At the HSE06 hybrid DFT level, TiNbSn$_2$As$_2$ (space group P4mm, No. 99) ((001) plane strained biaxially by +1.5%) shows a volume of 20.0 Å³/atom. According to r2SCAN meta-GGA, chalcopyrite CuGaS2 (space group I-42d) has a volume of 18.6 Å³/atom. In the lab, it shows a volume of 18.72 Å³/atom (diffraction). At the r2SCAN+D3(BJ) level, OsBi6O12 (space group R-3) shows a volume of 14.9 Å³/atom. According to HSE06 hybrid DFT, NaLaNiCuAs$_2$ (space group P$\bar{6}$m2, No. 187) ((0001) plane strained biaxially by +0.8%) has a volume of 20.6 Å³/atom.